DFT results

With r2SCAN+rVV10, we obtain for orthorhombic rubidium tetrathiotungstate in Ama2, orthorhombic a volume of 32 Å³/atom. Experimentally, Rb2WS4 (Pnma) has a volume of 29.87 Å³/atom (diffraction).
Calculations on NpB4 in P4/mbm with r2SCAN yield a volume of 10 Å³/atom.
Calculations on tetragonal MgScS2 in I4_1/amd, tetragonal (nonmagnetic calculation) with r2SCAN yield a volume of 18 Å³/atom.
Calculations on monoclinic AgSnCl7 in C2/m, monoclinic with r2SCAN+rVV10 yield a volume of 25 Å³/atom.
With HSE06, we obtain for orthorhombic TlNbTeO6 in Ima2, orthorhombic a volume of 15 Å³/atom.
Calculations on brezinaite (Cr3S4) in C2/m, monoclinic with r2SCAN+rVV10 yield a volume of 17 Å³/atom. As measured, Cr3S4 (C2/m) has a volume of 15.71 Å³/atom (diffraction).
Calculations on BiSb(BO3)2 in P1 with r2SCAN yield a volume of 13 Å³/atom.
Calculations on Cs2As3 in R-3c with r2SCAN+rVV10 yield a volume of 38 Å³/atom.
With r2SCAN, we obtain for orthorhombic Rb2OsAs2 in Ibam, orthorhombic a volume of 32 Å³/atom.
Calculations on monoclinic TlIn3S5 in C2/m, monoclinic with PBE yield a volume of 25 Å³/atom. In experiments on TlIn3S5 (C2/m), the volume is 23.56 Å³/atom (diffraction).
With r2SCAN, we obtain for LiMnF3 in R3c a volume of 11 Å³/atom.
Calculations on orthorhombic KCeZn4Ge4 in Cmmm, orthorhombic with PBE yield a volume of 20 Å³/atom.
With r2SCAN+rVV10, we obtain for trigonal Rb3Bi2Cl9 in P321, trigonal a volume of 32 Å³/atom.
With r2SCAN+D4, we obtain for monoclinic (C4H6O2)(Br2) in C2/m, monoclinic a volume of 14 Å³/atom.
With r2SCAN, we obtain for tetragonal PaNiP in I4_1md, tetragonal a volume of 17 Å³/atom.
Calculations on orthorhombic Fe3GaO6 in Pna2_1, orthorhombic with r2SCAN yield a volume of 10 Å³/atom.